First-principles data

Compound, Space group, Case, experimental value, Theory, Remark, Result
ilmenite-type lithium metaarsenate, R-3, "substitutional Bi on the As site (BiAs), 1 in 8", -, HSE06@PBE, -, calculated largest eigenvalue gap in the neighborhood of the Fermi level 4.378 eV; calculated occupied-unoccupied gap 4.378 eV
ordered Mg0.5Zn0.5O, P3m1, -, "Mg0.5Zn0.5O (alloy, P63mc): band gap = 4.5 eV (film)", PBE0, -, calculated largest eigenvalue gap in the neighborhood of the Fermi level 3.903 eV; calculated occupied-unoccupied gap 3.903 eV
ZrSe2 (zirconium diselenide), P21/c, -, "ZrSe2 (1T, P-3m1): band gap = 1.1 eV", HSE06, -, calculated largest eigenvalue gap in the neighborhood of the Fermi level 1.024 eV; calculated occupied-unoccupied gap 1.024 eV
Ge3Si11, Cm, -, -, r²SCAN, -, calculated largest eigenvalue gap in the neighborhood of the Fermi level 0.657 eV; calculated occupied-unoccupied gap 0.657 eV
ordered Cd0.2Zn0.8S0.2Se0.8, Cm, "neutral Zn vacancy (VZn) (site 2 of 4), 30-atom cell", -, PBEsol, -, calculated largest eigenvalue gap in the neighborhood of the Fermi level 0.897 eV; calculated occupied-unoccupied gap 0.000 eV
Li2KAgF4, I-4, "substitutional Hg on the K site (HgK), 1 in 4", -, r²SCAN, -, calculated largest eigenvalue gap in the neighborhood of the Fermi level 2.727 eV; calculated occupied-unoccupied gap 0.128 eV
tetragonal silicon disulfide, I-42d, "neutral S on the Si site (SSi), 24-atom cell", -, HSE06@PBE, -, calculated largest eigenvalue gap in the neighborhood of the Fermi level 1.391 eV; calculated occupied-unoccupied gap 1.391 eV
ordered Mg0.5Zn0.5H2O2, -, "neutral O vacancy (VO) (2-fold site) in a sheet, 20-atom cell", -, PBE, -, calculated largest eigenvalue gap in the neighborhood of the Fermi level 2.482 eV; calculated occupied-unoccupied gap 2.482 eV
anatase-type SnO2, I41/amd, "P substituting for O, 1 in 20", "undoped SnO2 (rutile, P42/mnm): band gap = 3.7 eV", PBE+D3(BJ), -, calculated largest eigenvalue gap in the neighborhood of the Fermi level 0.636 eV; calculated occupied-unoccupied gap 0.636 eV
w-boron nitride, -, "neutral B vacancy (VB), under +1.5% of biaxial strain in the (0001) plane, 48-atom cell", "undoped BN (hexagonal, P63/mmc): band gap = 6.4 eV (approximate)", WC, -, calculated largest eigenvalue gap in the neighborhood of the Fermi level 4.436 eV; calculated occupied-unoccupied gap 0.539 eV
Sn3Se2S4, -, "substitutional Zr on the Sn site (ZrSn) (site 1 of 2) in a sheet, 1 in 12", -, PBE0@PBE, -, calculated largest eigenvalue gap in the neighborhood of the Fermi level 2.536 eV; calculated occupied-unoccupied gap 2.536 eV
dolomite-type SrB2SnO6, -, "substitutional Bi on the Sn site (BiSn), 1 in 4", -, HSE06@PBE, -, calculated largest eigenvalue gap in the neighborhood of the Fermi level 3.158 eV; calculated occupied-unoccupied gap 0.978 eV; net μ_spin per cell 1 μ_B; largest local spin magnetic moment μ_spin 0.179 μ_B
ordered Ge1.5Si1.5N4, Pm, "substitutional C on the N site (CN) (site 4 of 8), 1 in 16", -, HSE06@PBE, -, calculated largest eigenvalue gap in the neighborhood of the Fermi level 2.378 eV; calculated occupied-unoccupied gap 2.005 eV; net μ_spin per cell 1 μ_B; largest local spin magnetic moment μ_spin 0.245 μ_B
PAsO4, Pnma, "substitutional vanadium on the P site, 1 in 8", -, r2SCAN+rVV10, -, calculated largest eigenvalue gap in the neighborhood of the Fermi level 3.550 eV; calculated occupied-unoccupied gap 3.550 eV
Li2PdO2, Immm, "N substituting for O, 6.25% N", -, r2SCAN+D3(BJ)-ATM, doubtful, calculated largest eigenvalue gap in the neighborhood of the Fermi level 0.947 eV
GeSiO4, C2221, "neutral O vacancy (site 1 of 2), 24-atom cell", -, HSE06@PBE, -, calculated largest eigenvalue gap in the neighborhood of the Fermi level 6.100 eV; calculated occupied-unoccupied gap 6.100 eV